First-principles data

Compound  Space group  System  Theory  Remark  Result  observed
BaCaO6Zr2  Amm2, no. 38  -  GGA-PBEsol  doubtful  harmonic mean of the directional hole effective masses 2.181 m_e  -
O6Pb2TaTi  P4/mmm, no. 123  -  PBE+U  -  atomic volume 13.2 Å³ per atom  -
S  P3221, no. 154  +0.75% biaxial strain in the (0001) plane  r2SCAN+D4  -  atomic volume 24.5 Å³ per atom  unstrained S (Fddd): volume 25.76 Å³/atom (298 K, diffraction)
Cu3Au-type MnPt3  -  -  GGA-PBE  -  atomic volume 15.1 Å³ per atom  volume 14.83 Å³/atom (diffraction)